Calculated properties

perovskite potassium zinc fluoride (#221) by r2SCAN => shear modulus of elasticity 39.9 GPa, Young's modulus 103 GPa, Poisson's coefficient ν 0.30, density ρ 4.05 g/cm3, bulk modulus of elasticity 84.7 GPa, universal anisotropy index (5G_V/G_R + K_V/K_R − 6) 0.05 [experiment: shear modulus = 39.2 GPa (cubic perovskite, 295 K, Hill average of measured single-crystal elastic constants, ultrasonic pulse), Poisson's ratio = 0.289 (cubic perovskite, 295 K, Hill average of measured single-crystal elastic constants, ultrasonic pulse), density = 4.024 g/cm³ (cubic perovskite, 295 K, X-ray density), bulk modulus = 80 GPa (adiabatic)]
tetragonal SrAu2GaSn intermetallic (#129) by r2SCAN => Sn 5s orbital occupancy per atom 1.6, occupied Sn 5s band center relative to the Fermi level -7.26 eV, Sn 5p orbital occupancy per atom 3.0, occupied Sn 5p band center relative to the Fermi level -3.17 eV
tetragonal Y5Al2Bi intermetallic (#140) by r2SCAN => ρ × λ (worst axis) 35.1 ×10⁻¹⁶ Ω m²
C20H18Cr (P21/c) by HSE06 => calculated minimum direct band gap 2.28 eV
SrAgGa2 (R-3m) by r2SCAN => main component V_zz of the EFG tensor at Ga 0.90 ×10²¹ V/m², gallium electric field gradient (EFG) asymmetry parameter 0.00, Ga quadrupolar coupling magnitude 3.72 MHz, position of the highest-frequency peak in the gallium NQR spectrum 1.86 MHz
YMnRuGe2 (I-4m2) by r2SCAN (remark: metallic, and in good metals electrons carry most of the heat) => Pugh's ratio B/G 1.83, longitudinal sound velocity v_L 5.40 km s⁻¹, transverse sound velocity 3.04 km s⁻¹, Debye velocity 3.38 km s⁻¹, Debye temp. 388 K, κ_min 0.95 W/m-K
Zr5CoPt2 (Pbam) by r2SCAN => Bader volume averaged over Zr sites 15.7 Å3, Bader volume averaged over Co sites 21.9 Å3, Bader volume averaged over Pt sites 28.9 Å3
triclinic C17H13N3O2S (#2) by r²SCAN+rVV10 => CBM effective mass 5.10 m0
orthorhombic cesium thallium magnesium chloride CsTl2MgCl5 (#71) by r²SCAN+rVV10 => main component V_zz of the EFG tensor at Cs 5.42 ×10²¹ V/m², cesium electric field gradient (EFG) asymmetry parameter 0.26, Cs quadrupolar coupling magnitude 0.450 MHz, position of the highest-frequency peak in the cesium NQR spectrum 0.096 MHz, main component V_zz of the EFG tensor at Tl -5.15 ×10²¹ V/m², thallium electric field gradient (EFG) asymmetry parameter 0.10
monoclinic Sc2Pt2Ga intermetallic (#15) by r2SCAN => unscreened Drude plasma energy 2.99 eV, smallest principal value of unscreened ħω_p 2.21 eV, lowest plasmon excitation energy 12.62 eV, negative of the ratio of the real to the imaginary part of the permittivity at 633 nm 0.13, α_s (opaque sample) 43 %, VLT (10 nm film) 31 %
tetragonal nickel indium nitride Ni6In2N (#123) by r2SCAN => ε_2^inter(3 eV) 12, ε_2^inter(5 eV) 9.3
hexagonal hafnium iron silicide Hf2Fe3Si (#194) by r2SCAN => DOS at E_F with SOC 0.36 per eV per atom, E_coh with spin-orbit coupling 5.57 eV/atom
Ca3In2As4 (Pnnm) by r²SCAN + SOC => valence-band spin-orbit splitting Δ_SO 0.27 eV, valence-band spin splitting 0.00 meV, linear-in-k valence-band spin-splitting parameter 0.00 eV Å, spin splitting of the conduction band 0.00 meV, spin-splitting parameter α of the conduction band 0.00 eV Å
triclinic C6H18FeHgN4S5Sb2 (#2) by r²SCAN+rVV10 => single-crystal elastic constant C24 -2.8 GPa, single-crystal elastic constant C25 0.1 GPa, single-crystal elastic constant C26 -4.5 GPa, single-crystal elastic constant C34 0.8 GPa, single-crystal elastic constant C35 0.3 GPa, single-crystal elastic constant C36 2.0 GPa
tetragonal ordered Hg0.75Zn0.25Se (#121) by r²SCAN+rVV10 => volume 27.2 A^3/atom
CoAu2(CN)8·8H2O (P-1) by r²SCAN+rVV10 => spontaneous magnetization 0.069 T